Relaxed structures from a DFT study of interstitial Mn in WO3 (P21/c)

They can include metastable forms and reference structures, such as a clean host or a free molecule. Learned potentials proposed many of the starting structures, and made any amorphous part.

A periodic cell (MnO120W40, charge +7, atomic moments summing to 2.1 μB), relaxed in r2SCAN with forces of up to 0.16 eV/Å left:
161
Lattice="5.0934 -10.3897 7.7434 -10.3788 -5.1948 -7.7494 5.4774 -10.3897 -7.7316" pbc="T T T"
W -3.625 -14.388 -13.814
O -1.05 -16.536 -11.561
O -3.674 -14.646 -11.629
O -6.299 -11.36 -11.561
O -2.468 -18.085 -9.989
O 0.104 -18.322 -9.939
W -3.663 -14.216 -9.935
O -5.223 -13.194 -9.92
O 0.046 -13.152 -9.922
O -2.543 -12.819 -9.934
W 1.519 -14.162 -9.805
O -7.536 -10.268 -9.49
W -1.047 -22.033 -9.387
O -2.251 -20.661 -9.415
W -1.073 -16.84 -9.386
O 0.406 -15.745 -9.42
O -2.288 -15.463 -9.385
W -6.245 -11.674 -9.408
W -1.082 -11.529 -9.383
O -4.835 -10.548 -9.434
O -2.242 -10.152 -9.409
O -4.894 -15.777 -9.345
O 1.464 -19.095 -7.778
O 1.492 -13.965 -7.767
O -3.761 -13.911 -7.774
O -3.794 -8.74 -7.789
O -1.09 -22.412 -7.681
O -1.13 -17.227 -7.685
O 4.208 -12.053 -7.651
O -6.356 -12.021 -7.7
O -1.11 -11.965 -7.689
O -6.458 -6.877 -7.668
W 1.317 -19.375 -6.064
O 5.19 -15.398 -6.078
W -3.739 -14.196 -6.054
O 2.62 -10.55 -6.054
O -5.36 -10.202 -6.064
W -3.865 -9.184 -6.091
W 1.519 -9.109 -6.077
O -7.966 -5.398 -6.072
O -5.4 -4.977 -6.052
O 2.523 -20.918 -6.012
O -0.116 -20.513 -6.042
O -2.72 -15.775 -6.05
O 2.589 -15.755 -6.023
O -0.114 -15.343 -6.033
W 1.427 -14.399 -6.038
O -2.654 -10.536 -6.035
O 5.208 -10.177 -6.011
O -0.059 -10.125 -5.994
O 2.951 -18.353 -5.564
O 0.332 -17.886 -5.557
O -2.307 -13.141 -5.588
W 4.132 -11.8 -5.644
O -2.362 -7.883 -5.554
O 2.969 -7.944 -5.555
O 0.376 -7.499 -5.608
W -1.174 -6.556 -5.571
O 2.953 -23.554 -5.513
O 0.375 -23.155 -5.528
W -1.108 -22.143 -5.52
W 3.888 -21.998 -5.524
O -2.322 -18.374 -5.521
W 4.155 -16.996 -5.51
W -1.28 -16.871 -5.501
O 2.943 -13.143 -5.524
O -4.94 -12.794 -5.535
O 0.355 -12.769 -5.516
O 5.622 -12.799 -5.549
W -6.488 -11.782 -5.533
W -1.069 -11.649 -5.509
O -7.649 -8.028 -5.507
O -4.959 -7.6 -5.536
W -6.504 -6.651 -5.507
O 1.408 -19.728 -3.898
O 6.695 -14.687 -3.944
O -3.849 -14.619 -3.904
O -3.871 -9.435 -3.93
O 1.447 -9.41 -3.898
O -1.207 -6.082 -3.885
O -3.841 -4.22 -3.902
O 4 -21.686 -3.805
O -1.247 -16.501 -3.797
O 4.057 -16.535 -3.798
O 1.387 -14.7 -3.843
O -6.528 -11.364 -3.837
O -1.203 -11.354 -3.791
O 4.072 -11.341 -3.809
W 6.853 -19.558 -2.193
W 1.352 -19.325 -2.196
O -0.183 -18.358 -2.189
O 5.188 -18.432 -2.183
O -2.764 -18.024 -2.216
O 7.849 -18.045 -2.192
O 2.488 -17.872 -2.176
W 6.703 -14.273 -2.249
W -3.889 -14.188 -2.207
O -5.41 -13.18 -2.191
O 5.232 -13.167 -2.221
O 2.625 -12.988 -2.193
O -2.7 -12.833 -2.19
W -3.918 -9.039 -2.233
W 1.365 -9.001 -2.197
O -0.119 -7.951 -2.207
O -2.694 -7.666 -2.224
W 1.459 -3.934 -2.242
O -0.148 -2.838 -2.159
W 1.288 -14.317 -2.137
O -0.085 -13.178 -2.089
O 2.581 -7.673 -2.143
O -2.748 -2.446 -2.12
W 4.066 -11.603 -1.978
O 5.549 -20.963 -1.677
O 8.206 -20.667 -1.681
W 4.198 -17.02 -1.732
O -4.995 -15.805 -1.672
O 5.541 -15.768 -1.681
O -5.049 -10.556 -1.699
W -1.269 -6.423 -1.656
O 0.224 -5.367 -1.692
O -2.489 -5.073 -1.683
W -1.308 -16.842 -1.615
O 0.297 -15.828 -1.563
O -2.417 -15.419 -1.635
W -1.258 -11.588 -1.609
O 0.219 -10.55 -1.65
O 2.802 -10.365 -1.641
O -2.459 -10.232 -1.637
O 3.013 -15.186 -1.246
O 6.706 -13.895 -0.075
O 3.946 -12.55 -0.061
O 1.323 -3.577 -0.062
O 6.637 -19.166 -0.049
O 4.008 -17.29 -0.007
O -3.969 -13.96 -0.038
O 1.328 -8.803 -0.033
O -1.308 -6.826 0.046
O 1.503 -13.845 0.131
O -1.331 -12.001 0.094
Mn 3.273 -14.275 0.505
O 4.855 -15.174 1.365
O 2.473 -15.65 1.474
W 6.602 -14.333 1.609
O 2.429 -10.676 1.629
O 2.405 -5.421 1.638
W 1.245 -4.032 1.626
O 7.642 -15.777 1.672
O -0.262 -10.201 1.701
O 5.018 -10.169 1.696
W 1.275 -9.241 1.66
W 1.003 -14.236 2.013
O 2.929 -13.302 2.072
O 5.496 -12.734 2.148
O 0.128 -12.719 2.24
W 4.06 -11.623 2.228
O 2.774 -8.016 2.183
O 0.164 -7.628 2.22
O 6.444 -14.645 3.784
O 1.304 -9.507 3.823
O 3.878 -11.393 3.946
W 4 -11.744 6.08

A periodic cell (MnO120W40, charge +2, atomic moments summing to 4.8 μB), relaxed in r2SCAN with forces of up to 0.19 eV/Å left:
161
Lattice="5.0934 -10.3897 7.7434 -10.3788 -5.1948 -7.7494 5.4774 -10.3897 -7.7316" pbc="T T T"
W -3.695 -14.373 -13.818
O -3.731 -14.603 -11.664
O -1.015 -16.543 -11.563
O -6.301 -11.356 -11.568
W -3.751 -14.195 -9.956
W 1.531 -14.188 -9.962
O -2.595 -12.792 -9.964
O 0.007 -18.376 -9.909
O -2.596 -17.983 -9.943
O -5.281 -13.188 -9.907
O -0.008 -13.177 -9.948
O -7.526 -10.203 -9.456
O -2.221 -10.188 -9.481
W -1.055 -21.947 -9.392
O -2.232 -20.571 -9.446
W -1.076 -16.784 -9.396
O -4.849 -15.777 -9.424
O 0.437 -15.77 -9.421
O -2.247 -15.393 -9.439
W -6.354 -11.617 -9.402
W -1.072 -11.619 -9.387
O -4.844 -10.594 -9.398
O 0.426 -10.594 -9.397
O 1.537 -19.098 -7.778
O -3.766 -13.952 -7.786
O 1.489 -13.948 -7.789
O -3.762 -8.758 -7.794
O -1.154 -22.375 -7.691
O -1.144 -17.195 -7.689
O -6.448 -12.011 -7.697
O -1.178 -12.012 -7.685
O 4.121 -12.005 -7.701
O -6.446 -6.805 -7.704
O 2.587 -20.956 -6.069
O -0.076 -20.546 -6.068
W 1.431 -19.543 -6.083
O -0.088 -15.37 -6.069
O 5.215 -15.357 -6.071
W -3.85 -14.374 -6.083
W 1.384 -14.323 -6.079
O 2.592 -10.567 -6.063
O -5.365 -10.169 -6.076
O -0.084 -10.175 -6.067
O 5.178 -10.178 -6.073
W 1.431 -9.178 -6.082
W -3.856 -9.147 -6.08
O -2.679 -15.754 -6.037
O 2.571 -15.786 -6.041
O -2.685 -10.554 -6.021
O -7.977 -5.357 -6.042
O 0.358 -23.151 -5.572
O 0.376 -17.948 -5.55
W 4.096 -16.835 -5.559
O 2.954 -13.188 -5.554
O -4.931 -12.765 -5.576
O 0.348 -12.759 -5.583
O 5.634 -12.762 -5.575
O 2.958 -7.971 -5.554
O -7.618 -7.95 -5.554
O -4.936 -7.568 -5.584
O 0.359 -7.579 -5.565
O 2.958 -23.557 -5.501
W -1.179 -22.156 -5.533
O -2.329 -18.362 -5.548
W -1.176 -16.976 -5.525
O -2.333 -13.156 -5.524
W -6.439 -11.757 -5.525
W 4.104 -11.787 -5.528
W -1.206 -11.749 -5.517
O -2.333 -7.963 -5.545
W -1.159 -6.58 -5.53
W -6.451 -6.538 -5.541
O 3.023 -18.431 -5.405
O 4.064 -21.571 -3.875
O 1.407 -19.829 -3.902
Mn 4.144 -19.466 -3.929
O -3.914 -14.582 -3.914
O 1.372 -14.597 -3.918
O 6.658 -14.59 -3.921
O -3.911 -9.401 -3.92
O 1.377 -9.403 -3.935
O -3.899 -4.211 -3.935
O -1.218 -16.555 -3.821
O 4.06 -16.486 -3.838
O -1.201 -11.353 -3.807
O 4.055 -11.365 -3.825
O -6.475 -11.34 -3.82
O -1.202 -6.152 -3.827
O 5.026 -18.449 -2.289
O 2.505 -18.008 -2.251
W 1.307 -19.39 -2.188
O -0.202 -18.39 -2.174
O -2.796 -17.991 -2.218
O 7.766 -17.957 -2.186
W -3.953 -14.163 -2.209
W 1.34 -14.191 -2.209
W 6.625 -14.178 -2.211
O -5.489 -13.179 -2.17
O -0.186 -13.184 -2.154
O 5.096 -13.186 -2.16
O -2.788 -12.782 -2.183
O 2.504 -12.805 -2.191
W -3.94 -8.972 -2.216
W 1.344 -8.986 -2.228
O -0.178 -7.982 -2.17
O -2.78 -7.586 -2.218
O 2.501 -7.593 -2.207
W 1.381 -3.828 -2.214
O -0.191 -2.814 -2.159
O -2.803 -2.391 -2.205
W 6.729 -19.415 -2.141
O 8.14 -20.583 -1.735
W -1.283 -16.767 -1.664
W 4.03 -16.795 -1.659
O -5.053 -15.772 -1.674
O 0.239 -15.78 -1.675
O 5.547 -15.804 -1.685
O -2.455 -15.392 -1.699
O 2.841 -15.424 -1.686
W -1.257 -11.577 -1.662
W 4.012 -11.589 -1.656
O -5.015 -10.569 -1.652
O 0.252 -10.579 -1.675
O -2.422 -10.194 -1.7
O 2.842 -10.198 -1.71
W -1.27 -6.389 -1.663
O 0.244 -5.382 -1.654
O -2.44 -4.994 -1.709
O 6.572 -19.129 -0.059
O 6.601 -13.96 -0.052
O 1.321 -8.742 -0.051
O 3.967 -17.232 0.039
O -3.97 -13.944 -0.043
O 1.315 -13.947 -0.048
O -1.367 -6.816 0.044
O 1.336 -3.548 -0.05
O -1.326 -11.977 0.072
O 3.932 -11.986 0.054
O 2.413 -15.764 1.677
O 7.696 -15.752 1.708
O -0.278 -15.36 1.672
O 5.006 -15.375 1.661
W 1.265 -14.373 1.653
W 6.519 -14.367 1.652
O 2.401 -10.537 1.722
O 5.009 -10.172 1.679
O -0.304 -10.106 1.726
W 1.262 -9.13 1.655
O 2.422 -5.351 1.692
W 1.294 -3.942 1.658
W -1.376 -11.8 2.133
O 2.751 -13.154 2.192
O 0.151 -12.762 2.176
O 5.44 -12.773 2.162
W 3.919 -11.765 2.206
O 2.741 -7.936 2.224
O 0.115 -7.575 2.212
O 6.462 -14.614 3.823
O 3.89 -11.364 3.917
O 1.127 -9.406 3.854
W 3.879 -11.661 6.062

A periodic cell (MnO120W40, charge +4, atomic moments summing to 2.9 μB), relaxed in r2SCAN:
161
Lattice="5.0934 -10.3897 7.7434 -10.3788 -5.1948 -7.7494 5.4774 -10.3897 -7.7316" pbc="T T T"
W -3.597 -14.418 -13.818
O -0.995 -16.589 -11.553
O -3.662 -14.588 -11.65
O -6.235 -11.36 -11.553
W 1.58 -14.225 -9.951
O -0.01 -18.425 -9.894
O -2.575 -18.025 -9.929
W -3.711 -14.186 -9.942
O -5.253 -13.197 -9.911
O 0.056 -13.198 -9.893
O -2.538 -12.805 -9.879
O -2.199 -20.652 -9.459
W -0.971 -22.101 -9.391
W -1.049 -16.802 -9.387
O -4.847 -15.786 -9.445
O 0.464 -15.801 -9.422
O -2.242 -15.43 -9.431
W -6.292 -11.585 -9.393
W -1.006 -11.606 -9.373
O -4.782 -10.587 -9.367
O -7.48 -10.221 -9.444
O -2.18 -10.228 -9.392
O 1.53 -19.127 -7.766
O -3.732 -13.963 -7.764
O 1.514 -13.951 -7.771
O -1.097 -22.443 -7.678
O -1.101 -17.192 -7.675
O -6.388 -12.028 -7.697
O 4.201 -12.006 -7.698
O -3.677 -8.702 -7.73
O -6.358 -6.83 -7.68
O -1.016 -11.962 -7.614
W 1.534 -19.452 -6.055
O 2.634 -15.791 -6.106
O 5.232 -15.368 -6.071
W -3.854 -14.39 -6.068
W 1.538 -14.362 -6.073
O -2.674 -10.626 -6.118
O 2.61 -10.599 -6.094
O -5.317 -10.172 -6.078
W 1.681 -9.078 -6.112
O -5.367 -4.976 -6.051
O 2.613 -20.964 -6.033
O -0.038 -20.538 -6.02
O -2.651 -15.765 -6.028
O -0.05 -15.347 -6.01
O 5.216 -10.172 -6.045
W -3.784 -9.206 -6.047
O -7.938 -5.415 -6.042
O -0.105 -9.985 -5.95
O 0.412 -23.169 -5.558
O -2.28 -18.368 -5.591
O 3.007 -18.36 -5.578
O 3.012 -13.188 -5.583
O -4.867 -12.783 -5.562
O 5.703 -12.785 -5.564
W -1.13 -11.798 -5.592
W 4.2 -11.789 -5.557
O -7.543 -8.015 -5.574
W -1.235 -6.345 -5.588
O 2.995 -23.576 -5.517
W -1.003 -22.061 -5.527
O 0.385 -17.959 -5.542
W -1.101 -16.874 -5.536
W 4.218 -16.921 -5.546
O 0.405 -12.732 -5.503
W -6.408 -11.795 -5.544
O 3.01 -7.965 -5.54
O -4.817 -7.557 -5.519
W -6.374 -6.62 -5.518
O -2.257 -13.161 -5.447
O -2.072 -8.184 -5.258
O 0.336 -7.67 -5.31
Mn -0.531 -9.033 -4.373
O 1.447 -19.813 -3.884
O -3.859 -14.642 -3.928
O 1.453 -14.611 -3.926
O 6.726 -14.646 -3.918
O -1.172 -10.919 -3.929
O -3.912 -9.484 -3.909
O 1.248 -9.52 -3.894
O -1.294 -6.012 -3.874
O -3.867 -4.22 -3.935
O 4.083 -21.745 -3.8
O -1.2 -16.57 -3.819
O 4.103 -16.551 -3.844
O -6.448 -11.393 -3.839
O 4.105 -11.407 -3.843
O -0.313 -8.134 -2.575
W 6.661 -19.385 -2.256
O -0.162 -13.143 -2.263
O -2.735 -12.808 -2.272
W 1.405 -19.396 -2.18
O -0.126 -18.398 -2.152
O 5.147 -18.392 -2.19
O -2.74 -18.02 -2.178
O 2.562 -18.007 -2.197
O 7.832 -18.015 -2.222
W 6.788 -14.315 -2.199
W -3.843 -14.244 -2.222
W 1.341 -14.188 -2.227
O -5.417 -13.235 -2.16
O 2.521 -12.808 -2.183
W -3.95 -9.013 -2.216
O -2.808 -7.622 -2.248
O 2.484 -7.593 -2.204
W 1.372 -3.832 -2.229
O -0.141 -2.832 -2.19
O -2.732 -2.459 -2.188
O 5.149 -13.252 -2.135
W 1.5 -9.071 -2.06
O 2.859 -10.209 -1.83
O 0.302 -5.471 -1.77
O 5.584 -20.984 -1.693
O 8.163 -20.618 -1.718
O -4.999 -15.807 -1.723
O 0.261 -15.777 -1.705
O 5.552 -15.804 -1.661
O -2.399 -15.422 -1.687
O 2.863 -15.42 -1.663
W 4.165 -11.772 -1.716
O -2.457 -10.225 -1.661
W -1.23 -6.46 -1.739
O -2.405 -5.075 -1.675
W -1.223 -16.842 -1.647
W 4.033 -16.796 -1.628
W -1.263 -11.592 -1.629
O -5.021 -10.616 -1.639
O 0.231 -10.581 -1.598
O 6.666 -19.1 -0.066
O 1.267 -13.948 -0.055
O 1.278 -8.733 -0.099
O 1.35 -3.609 -0.062
O -3.909 -13.983 -0.044
O 6.659 -14.001 -0.033
O 3.967 -12 0.013
O -1.223 -6.91 -0.041
O 3.98 -17.262 0.081
O -1.342 -12.052 0.055
O 2.419 -10.584 1.633
W 1.328 -3.992 1.643
O 2.35 -15.837 1.656
O 7.758 -15.804 1.69
O 5.092 -15.459 1.702
W 1.158 -14.261 1.663
W 6.713 -14.338 1.683
O -0.255 -10.17 1.671
O 5.03 -10.202 1.666
W 1.274 -9.206 1.659
O 2.45 -5.4 1.681
O 2.789 -13.228 2.134
O 5.457 -12.825 2.14
O 0.182 -12.739 2.16
W 3.955 -11.831 2.175
W -1.424 -11.732 2.223
O 2.808 -7.993 2.156
O 0.212 -7.578 2.173
O 6.544 -14.609 3.8
O 1.23 -9.42 3.763
O 3.882 -11.412 3.876
W 3.862 -11.606 6.063

A periodic cell (MnO48W16, charge +7, net moment 2 μB), relaxed in HSE06 with forces of up to 0.19 eV/Å left:
65
Lattice="0 -10.3897 0 10.5708 0 0.0118 5.0934 -5.1948 7.7434" pbc="T T T"
O 9.295 -6.738 0.083
O 9.246 -1.621 0.092
O 1.523 -8.667 0.209
Mn 3.312 -9.083 0.616
O 4.854 -9.953 1.435
O 2.493 -10.475 1.509
W 6.661 -9.141 1.603
O 7.611 -10.611 1.723
O 10.229 -10.163 1.707
O 2.456 -5.471 1.695
O 7.607 -5.311 1.744
O 4.958 -4.943 1.698
W 1.306 -4.087 1.664
W 6.375 -3.816 1.65
O 10.323 -5.043 1.837
W 11.512 -9.019 1.999
W 9.217 -1.541 1.994
O 2.921 -8.12 2.146
O 8.04 -7.952 2.1
O 5.488 -7.496 2.069
O 2.74 -2.724 2.105
O 5.466 -2.274 2.127
W 3.832 -11.725 2.188
O 8.027 -2.831 2.183
O 10.705 -2.449 2.168
O 10.633 -7.553 2.322
W 4.029 -6.526 2.269
W 8.974 -6.348 2.258
O 11.875 -9.474 3.839
O 6.446 -9.32 3.8
O 3.817 -11.413 3.891
O 9.171 -11.356 3.85
O 6.461 -4.231 3.872
O 11.924 -4.154 3.855
O 3.942 -6.253 3.979
O 8.945 -6.129 3.982
O 10.245 -13.235 5.543
W 6.401 -9.018 5.505
O 10.241 -8.134 5.54
W 6.453 -3.829 5.544
O 4.951 -13.241 5.646
O 7.668 -12.912 5.56
W 9.158 -11.525 5.633
W 11.955 -9.114 5.617
O 4.917 -8.03 5.639
O 12.907 -7.652 5.606
O 7.572 -7.58 5.637
W 11.609 -3.98 5.557
O 12.918 -12.836 5.65
O 10.601 -5.48 5.927
O 5.394 -10.627 5.997
O 7.953 -10.268 6.002
W 9.222 -6.774 6.025
O 13.301 -5.073 6.036
W 14.535 -11.67 6.131
O 10.635 -10.655 6.067
O 13.289 -10.25 6.066
W 14.49 -6.368 6.084
O 5.454 -5.429 6.143
O 8.12 -4.835 6.528
O 11.799 -14.001 7.624
O 9.008 -12.493 7.747
O 6.384 -8.913 7.726
O 11.642 -8.786 7.685
O 9.161 -6.92 7.743

A periodic cell (MnO48W16, charge +6, net moment 1 μB), relaxed in HSE06 with forces of up to 0.17 eV/Å left:
65
Lattice="0 -10.3897 0 10.5708 0 0.0118 5.0934 -5.1948 7.7434" pbc="T T T"
O 9.307 -6.75 0.106
O 9.237 -1.634 0.102
O 1.521 -8.648 0.211
Mn 3.3 -9.087 0.602
O 2.47 -10.475 1.486
O 4.834 -9.953 1.456
W 6.645 -9.158 1.632
W 6.364 -3.823 1.649
O 7.609 -10.629 1.743
O 10.222 -10.163 1.695
O 2.448 -5.489 1.683
O 7.596 -5.323 1.732
O 4.949 -4.952 1.665
W 1.292 -4.102 1.677
O 10.306 -5.042 1.827
W 11.503 -9.023 1.999
W 9.202 -1.546 2.01
O 2.923 -8.12 2.144
O 8.04 -7.957 2.131
O 5.486 -7.496 2.083
O 2.724 -2.727 2.103
O 5.46 -2.291 2.129
W 3.824 -11.725 2.162
O 8.02 -2.843 2.199
O 10.693 -2.449 2.173
O 10.634 -7.553 2.335
W 4.023 -6.525 2.272
W 8.961 -6.361 2.254
O 3.826 -11.366 3.843
O 11.872 -9.485 3.829
O 6.455 -9.325 3.819
O 11.894 -4.205 3.823
O 9.173 -11.347 3.852
O 6.427 -4.262 3.853
O 3.941 -6.236 3.974
O 8.936 -6.114 3.98
O 10.293 -13.181 5.538
O 7.698 -12.961 5.513
W 6.44 -9.01 5.528
O 10.287 -8.08 5.521
W 6.45 -3.847 5.526
W 11.775 -3.822 5.514
O 12.989 -12.875 5.61
W 9.164 -11.553 5.638
W 11.94 -9.104 5.61
O 4.941 -8.005 5.649
O 12.943 -7.675 5.593
O 4.99 -13.228 5.654
O 7.625 -7.624 5.653
O 5.3 -10.599 5.984
O 7.894 -10.345 6.014
W 9.309 -6.671 6.025
O 10.604 -5.407 5.96
O 13.295 -5.103 6.04
W 14.475 -11.701 6.145
O 10.582 -10.6 6.081
O 13.214 -10.29 6.08
W 14.503 -6.393 6.096
O 5.456 -5.428 6.16
O 8.109 -4.83 6.538
O 11.78 -14.033 7.674
O 9.005 -12.511 7.731
O 6.376 -8.923 7.735
O 11.651 -8.768 7.687
O 9.188 -6.888 7.739

A periodic cell (MnO48W16, charge +5, net moment 2 μB), relaxed in HSE06 with forces of up to 0.16 eV/Å left:
65
Lattice="0 -10.3897 0 10.5708 0 0.0118 5.0934 -5.1948 7.7434" pbc="T T T"
O 4.09 -1.676 0.02
O 9.278 -6.745 0.086
O 9.207 -1.581 0.12
O 1.516 -8.669 0.16
Mn 3.246 -9.159 0.456
O 4.845 -9.979 1.442
O 2.455 -10.488 1.475
W 6.604 -9.176 1.641
O 10.234 -10.159 1.72
O 2.465 -5.474 1.688
O 7.614 -5.337 1.746
O 4.961 -4.977 1.715
W 1.283 -4.098 1.669
W 6.374 -3.856 1.702
O 7.604 -10.628 1.779
O 10.319 -5.043 1.787
W 11.536 -9.039 2.021
O 2.926 -8.127 2.059
O 5.486 -7.507 2.083
O 2.734 -2.73 2.121
O 10.699 -2.444 2.138
O 5.461 -2.314 2.146
W 9.197 -1.531 2.05
W 3.832 -11.731 2.155
O 8.045 -7.967 2.155
W 8.973 -6.403 2.239
O 8.03 -2.843 2.224
O 10.668 -7.541 2.256
W 3.994 -6.57 2.277
O 3.859 -11.378 3.842
O 11.842 -9.424 3.835
O 6.428 -9.313 3.826
O 11.848 -4.188 3.815
O 9.211 -11.348 3.86
O 6.495 -4.299 3.893
O 3.901 -6.288 3.972
O 9.001 -6.13 3.959
O 7.61 -12.828 5.417
W 6.433 -8.975 5.537
W 11.774 -3.814 5.512
O 10.269 -13.186 5.571
O 12.972 -12.856 5.579
O 10.265 -8.041 5.579
O 12.914 -7.657 5.646
O 7.603 -7.596 5.637
W 6.582 -3.875 5.576
O 5.016 -13.272 5.738
W 9.144 -11.541 5.677
W 11.935 -9.103 5.67
O 4.917 -8.003 5.677
O 5.313 -10.603 5.991
O 7.921 -10.29 6.022
O 13.217 -10.287 6.016
O 10.648 -5.408 5.986
O 13.286 -5.065 6.014
W 14.537 -11.766 6.118
O 10.58 -10.598 6.1
W 9.294 -6.602 6.052
W 14.482 -6.375 6.117
O 5.413 -5.431 6.14
O 8.083 -4.817 6.479
O 8.977 -12.549 7.596
O 11.798 -14.027 7.692
O 6.399 -8.91 7.727
O 11.658 -8.809 7.728

A periodic cell (MnO48W16, charge +4, net moment 3 μB), relaxed in HSE06 with forces of up to 0.21 eV/Å left:
65
Lattice="0 -10.3897 0 10.5708 0 0.0118 5.0934 -5.1948 7.7434" pbc="T T T"
O 9.308 -6.689 0.123
O 9.268 -1.69 0.054
O 3.936 -1.614 0.064
O 7.662 -10.607 1.609
W 6.496 -9.128 1.64
O 2.433 -5.377 1.59
O 7.642 -5.434 1.629
W 1.454 -3.902 1.568
O 2.479 -10.547 1.709
O 10.386 -10.265 1.741
O 5.038 -10.171 1.692
W 1.445 -9.1 1.683
O 5.034 -4.958 1.691
W 6.648 -3.973 1.688
O 10.263 -4.798 1.759
W 9.2 -11.538 2.129
O 2.799 -7.908 2.073
O 5.487 -7.59 2.129
W 9.222 -6.627 2.094
W 4.013 -11.747 2.231
O 8.072 -7.99 2.203
O 10.707 -7.585 2.21
W 4.033 -6.471 2.152
O 2.766 -2.764 2.175
O 5.489 -2.352 2.187
O 8.266 -3.007 2.419
O 10.674 -2.504 2.388
Mn 9.832 -3.877 3.325
O 9.2 -5.713 3.732
O 9.065 -11.265 3.827
O 6.539 -9.451 3.75
O 11.793 -9.338 3.817
O 11.593 -4.319 3.811
O 6.399 -4.213 3.844
O 3.883 -11.406 3.926
O 3.919 -6.222 3.851
O 10.06 -13.308 5.141
O 7.712 -7.685 5.425
W 6.634 -9.106 5.454
W 11.697 -8.981 5.517
O 10.243 -7.911 5.547
W 6.366 -3.804 5.536
O 4.862 -13.168 5.631
O 7.566 -12.866 5.563
O 12.848 -12.848 5.607
O 5.036 -8.014 5.573
O 12.942 -7.664 5.578
W 11.875 -3.933 5.644
O 10.59 -10.599 5.941
O 13.167 -5.099 5.888
W 9.189 -11.738 5.969
O 5.304 -10.533 6.012
O 7.921 -10.334 5.984
O 13.175 -10.27 6.032
O 7.813 -5.116 6.037
W 14.422 -11.546 6.098
W 14.53 -6.636 6.073
W 9.079 -6.383 6.132
O 5.22 -5.373 6.066
O 10.526 -5.318 6.122
O 6.492 -8.729 7.636
O 6.38 -13.998 7.731
O 11.649 -13.964 7.653
O 9.202 -12.082 7.669
O 11.737 -8.737 7.748

A periodic cell (MnO48W16, charge +3, net moment 4 μB), relaxed in HSE06 with forces of up to 0.17 eV/Å left:
65
Lattice="0 -10.3897 0 10.5708 0 0.0118 5.0934 -5.1948 7.7434" pbc="T T T"
O 3.976 -1.595 0.035
O 9.315 -6.693 0.118
O 9.354 -1.688 0.057
O 7.687 -10.552 1.603
W 6.472 -9.097 1.646
O 2.408 -5.368 1.603
O 7.654 -5.4 1.636
W 1.393 -3.891 1.602
W 6.644 -3.934 1.641
O 2.467 -10.546 1.661
O 5.031 -10.183 1.713
W 1.43 -9.098 1.661
O 5.015 -4.966 1.722
O 10.39 -10.261 1.756
O 10.264 -4.871 1.833
O 2.771 -7.903 2.049
W 9.181 -11.539 2.12
W 9.215 -6.624 2.111
O 2.716 -2.727 2.112
W 3.986 -11.731 2.217
O 8.038 -7.966 2.192
O 5.44 -7.595 2.161
O 10.677 -7.615 2.213
W 3.999 -6.437 2.162
O 8.08 -2.841 2.213
O 5.408 -2.398 2.17
O 10.606 -2.556 2.407
Mn 9.738 -3.936 3.417
O 9.052 -11.312 3.83
O 6.558 -9.451 3.771
O 11.837 -9.339 3.802
O 9.164 -5.817 3.794
O 6.466 -4.189 3.823
O 3.849 -11.409 3.916
O 3.87 -6.206 3.867
O 11.878 -4.288 3.86
O 10.101 -13.314 5.202
W 6.637 -9.125 5.476
W 11.71 -8.976 5.501
O 10.244 -7.925 5.5
O 7.699 -7.682 5.481
W 6.385 -3.8 5.521
O 4.887 -13.172 5.6
O 7.593 -12.862 5.572
O 5.026 -8.031 5.554
O 12.943 -7.652 5.601
W 11.948 -3.963 5.605
O 12.889 -12.836 5.658
O 10.613 -10.605 5.912
W 9.224 -11.754 5.975
O 5.315 -10.559 5.993
O 7.941 -10.334 5.99
O 13.196 -10.253 6.038
O 5.285 -5.395 6.019
O 7.863 -5.083 6.036
O 13.238 -5.104 6.046
W 14.411 -11.556 6.101
W 14.556 -6.627 6.074
W 9.102 -6.38 6.098
O 10.577 -5.341 6.056
O 6.36 -13.99 7.707
O 11.612 -13.949 7.679
O 9.217 -12.056 7.683
O 6.412 -8.763 7.657
O 11.666 -8.774 7.685

A periodic cell (MnO48W16, charge +2, net moment 5 μB), relaxed in HSE06 with forces of up to 0.12 eV/Å left:
65
Lattice="0 -10.3897 0 10.5708 0 0.0118 5.0934 -5.1948 7.7434" pbc="T T T"
O 9.227 -6.756 0.068
O 3.936 -6.723 0.085
O 3.909 -1.586 0.067
O 9.204 -1.571 0.09
O 5.056 -10.195 1.714
O 10.308 -10.178 1.734
W 6.581 -9.177 1.697
W 11.646 -9.004 1.705
O 2.432 -5.332 1.73
O 5.028 -4.955 1.724
O 10.331 -4.979 1.727
W 1.246 -3.972 1.678
W 6.429 -3.806 1.684
O 2.383 -10.522 1.755
O 7.75 -10.526 1.784
O 7.7 -5.277 1.83
O 10.691 -7.535 2.128
W 3.776 -11.567 2.186
O 2.749 -7.96 2.199
O 8.019 -7.916 2.199
O 5.421 -7.592 2.162
W 3.919 -6.618 2.151
W 9.047 -6.432 2.232
O 8.043 -2.748 2.224
O 5.4 -2.368 2.168
O 10.76 -2.365 2.185
W 9.227 -11.795 2.265
O 2.847 -2.823 2.343
O 11.741 -9.348 3.84
O 3.871 -11.315 3.903
O 6.453 -9.347 3.858
O 9.172 -6.19 3.946
O 3.892 -6.007 3.856
O 6.339 -4.154 3.904
O 11.754 -4.182 3.884
Mn 3.96 -3.879 3.853
O 9.184 -11.405 3.963
O 4.803 -13.23 5.521
O 7.577 -12.789 5.618
O 12.87 -12.817 5.564
W 11.841 -9.061 5.551
W 6.423 -8.954 5.554
O 4.899 -7.954 5.603
O 7.594 -7.598 5.584
O 12.903 -7.622 5.565
W 6.589 -3.88 5.637
W 11.673 -3.773 5.591
O 10.17 -13.165 5.66
O 10.224 -8.005 5.671
O 13.187 -10.268 5.994
O 7.896 -10.207 6.03
O 7.918 -5.04 5.98
O 13.199 -5.025 5.996
W 14.469 -11.657 6.109
W 9.102 -11.54 6.106
O 5.309 -10.563 6.075
O 10.582 -10.541 6.072
W 9.213 -6.539 6.096
W 14.392 -6.397 6.141
O 5.284 -5.355 6.098
O 10.571 -5.369 6.103
O 11.722 -14.005 7.736
O 6.343 -13.949 7.706
O 6.417 -8.76 7.729
O 11.705 -8.758 7.722
